Computed values

## Ba<sub>2</sub>Rh<sub>2</sub>Ga (R-3m)
r2SCAN meta-GGA results
theoretical VBM–CBM gap: 0.0 eV

## MgC<sub>2</sub> (P4<sub>2</sub>/mnm), -0.8% biaxial strain in the (110) plane
DFT (PBEsol) results
volume per atom: 12 Å^3/atom

## 4H-SiC, +1% biaxial strain in the (10-10) plane, other dimensions held
PET-MAD-S 1.6 (machine-learned potential) results
total energy per atom referenced to zero strain: 3.291 meV per atom
mean in-plane stress (negative in compression): 5.073 GPa

## Sr2CP2ClBr (Cm)
DFT (PBEsol) results
hole eff. mass (directional harmonic avg.): 0.647 m₀

## Pt<sub>2</sub>SiGe (Pmc2<sub>1</sub>)
r2SCAN+SOC results
volume per atom: 16 Å^3/atom

## BaGaAlSe<sub>4</sub> (P4/nbm), +1.5% biaxial strain in the (001) plane
r2SCAN+D3(BJ)-ATM+SOC results
total energy per atom referenced to zero strain: 2.411 meV per atom
mean in-plane stress (negative in compression): 0.875 GPa

## Ga<sub>3</sub>Al<sub>2</sub>P<sub>3</sub>As<sub>2</sub> (R3m)
r2SCAN meta-GGA results
unit cell dimension a: 3.922 Å
lattice constant c: 48.02 Å
mass per unit volume: 3.940 g/cm^3
mean nearest-neighbour (NN) spacing: 2.383 Å

## CdCN<sub>2</sub> (C2/m)
BLYP results
volume per atom: 14 Å^3/atom
experiment: CdCN2 (R-3m): volume 13.10 Å³/atom (diffraction)

## Ta<sub>2</sub>Co (I4/mcm), +2% biaxial strain in the (110) plane
EAM (force field) results
volume per atom: 16 Å^3/atom
experiment: unstrained Ta2Co (I4/mcm): volume 15.49 Å³/atom (diffraction)

## Rb3TeF (Pm-3m)
r2SCAN meta-GGA results
theoretical VBM–CBM gap: 2.8 eV

## Zn<sub>2</sub>SSe (P3m1)
RS-DDH results
theoretical VBM–CBM gap: 2.7 eV

## In<sub>3</sub>Ga<sub>2</sub>AsSb<sub>4</sub> (R3m)
PET-MAD-S 1.6 (machine-learned potential) results
lowest ω<sub>opt</sub>(Γ) (< 0 if imaginary): 28.10 cm⁻¹
orientation-averaged phonon thermal conductivity at 300 K: 10.66 W m-1 K-1
in-plane (⊥ c) lattice thermal conductivity at 300 K: 11.91 W m-1 K-1
average κ<sub>L</sub> at 300 K (isotopically pure): 10.73 W m-1 K-1

## Zn<sub>2</sub>Hg<sub>4</sub>Se<sub>5</sub>Te (P3m1), +1% biaxial strain in the (10-10) plane
HISS results
volume per atom: 28 Å^3/atom

## AlB2-type TiB<sub>2</sub> (P6/mmm), -1.5% uniaxial strain along [11-20]
MS1 results
volume per atom: 8 Å^3/atom
experiment: unstrained TiB2 (P6/mmm): volume 8.59 Å³/atom (diffraction)

## Zr<sub>2</sub>CoNi (P2<sub>1</sub>/m)
HSE06 hybrid DFT results
theoretical VBM–CBM gap: 0.0 eV

## CdHg<sub>3</sub>Te<sub>4</sub> (I-42m)
MS-PBEl results
volume per atom: 35 Å^3/atom

## VSiO2 (R-3m)
SevenNet-l3i5 (machine-learned potential) results
elastic constant C<sub>44</sub>: 74.27 GPa
Poisson's ratio from the Hill-averaged bulk and shear moduli: 0.308
speed of sound (longitudinal, polycrystalline): 10.73 km/s
polycrystalline transverse sound velocity: 5.654 km/s
Debye temperature Θ<sub>D</sub> from the average sound velocity: 879.6 K

## Ga2S2Te (Cc)
DFT (PBEsol) results
remark: without LO-TO splitting
highest optical phonon frequency at Γ: 376 cm⁻¹

## PbO (Pmn2<sub>1</sub>)
r2SCAN+rVV10 results
lowest ω<sub>opt</sub>(Γ) (< 0 if imaginary): 54.31 cm⁻¹

## MgCd<sub>3</sub>S<sub>4</sub> (R3m), -1.5% biaxial strain in the (10-10) plane
HISS results
remark: without LO-TO splitting
highest optical phonon frequency at Γ: 384 cm⁻¹

## Ba<sub>2</sub>SrAs<sub>2</sub> (P-3m1)
DFT (PBEsol) results
theoretical min. direct gap: 0.552 eV

## NaGeO6I (P312), -1% biaxial strain in the (0001) plane
sX-LDA results
theoretical min. direct gap: 5.746 eV
total energy per atom referenced to zero strain: 3.059 meV per atom
mean in-plane stress (negative in compression): -4.054 GPa

## orthorhombic WP, +2% biaxial strain in the (010) plane
r2SCAN meta-GGA results
volume per atom: 15 Å^3/atom
experiment: unstrained WP (Pnma): volume 14.39 Å³/atom (diffraction)

## Sn<sub>4</sub>S<sub>5</sub> (I4/m)
r2SCAN meta-GGA results
lowest ω<sub>opt</sub>(Γ) (< 0 if imaginary): 57.44 cm⁻¹

## Ga3In2Bi5 (I-4m2), +2.4% biaxial strain in the (100) plane
PET-OMat-S (machine-learned potential) results
total energy per atom referenced to zero strain: 7.535 meV per atom
mean in-plane stress (negative in compression): 1.371 GPa

## Sr2FeTaO6 (Fm-3m)
DFT (PBEsol) results
remark: not the ground state
magnetic moment per atom: 0.5 Bohr magnetons per atom

## Y<sub>2</sub>Ru<sub>2</sub>Ga (Immm)
vdW-DF3-opt1 results
DOS near E<sub>F</sub> (about ±0.2 eV): 0.757 states/eV per atom

## RuNiGaSi (Pmmm)
PBEsol+DMFT results
theoretical VBM–CBM gap: 0.0 eV

## InGa<sub>3</sub>PAs<sub>3</sub> (P3m1)
PET-OMAD-S (machine-learned potential) results
lowest ω<sub>opt</sub>(Γ) (< 0 if imaginary): 38.41 cm⁻¹

## TiHf<sub>2</sub>Nb<sub>3</sub>C<sub>3</sub> (R3), on the lattice of TiTa2Nb3C3
HSE12 results
theoretical VBM–CBM gap: 0.0 eV

## MgZn<sub>4</sub>S<sub>3</sub>Te<sub>2</sub> (Imm2), -1% uniaxial strain along [100]
r2SCAN meta-GGA results
volume per atom: 24 Å^3/atom

## ZnIn<sub>2</sub> (I4/mcm)
HSE06 hybrid DFT results
volume per atom: 23 Å^3/atom